{"compound": "Al6TaV3O16", "space_group": "P-1", "method": "HSE06", "calculated direct band gap [eV]": 3.04, "density [g/cc]": 4.48, "ΔE vs. competing phases [meV per atom]": 10}
{"compound": "SbS2F6", "space_group": "P2_1/c", "method": "HSE06", "calculated direct band gap [eV]": 3.36}
{"compound": "germanium", "method": "r2SCAN", "calculated direct band gap [eV]": 0.37}
{"compound": "TlSbO3", "space_group": "R-3", "method": "r2SCAN", "calculated direct band gap [eV]": 2.99}
{"compound": "Ag2O3", "space_group": "Fdd2", "method": "r2SCAN", "calculated direct band gap [eV]": 0.89}
{"compound": "Al5BiP4", "space_group": "Pna2_1", "method": "r²SCAN+rVV10", "calculated direct band gap [eV]": 1.87}
{"compound": "BaZnSb2O5", "space_group": "P21/c", "method": "r2SCAN", "calculated direct band gap [eV]": 3.29}
{"compound": "NiPtGeO5", "space_group": "P2_1/c", "method": "r²SCAN+U", "calculated direct band gap [eV]": 1.23}
{"compound": "BaSrPrSbO6", "space_group": "F-43m", "method": "HSE06", "remark": "4f levels left out", "calculated direct band gap [eV]": 5.33, "calculated fundamental gap including spin–orbit effects [eV]": 5.33}
{"compound": "Cs5K19Te12", "space_group": "P-62m", "method": "HSEsol", "calculated direct band gap [eV]": 2.58, "density [g/cc]": 3.13}
{"compound": "Y2SnSe4", "space_group": "C2/m", "method": "HSE06", "calculated direct band gap [eV]": 1.95, "calculated fundamental gap including spin–orbit effects [eV]": 1.91}
{"compound": "Be(NO3)F", "space_group": "I212121", "method": "HSE06", "calculated direct band gap [eV]": 5.76}
{"compound": "CuScS2", "space_group": "P3m1", "method": "HSE06", "calculated direct band gap [eV]": 2.76, "density [g/cc]": 3.89, "ΔE vs. competing phases [meV per atom]": -27, "measured": "smallest direct gap 2.3 eV (optical absorption)"}
{"compound": "rubidium ferrite", "space_group": "P4_2/ncm", "method": "r²SCAN+U", "calculated direct band gap [eV]": 3.12}
{"compound": "TlCd2AuS4", "space_group": "I4/m", "method": "r²SCANh", "calculated direct band gap [eV]": 1.41, "density [g/cc]": 6.59, "ΔE vs. competing phases [meV per atom]": 108}
{"compound": "Lu2B4O9", "space_group": "Pc", "method": "HSE06", "calculated direct band gap [eV]": 6.93}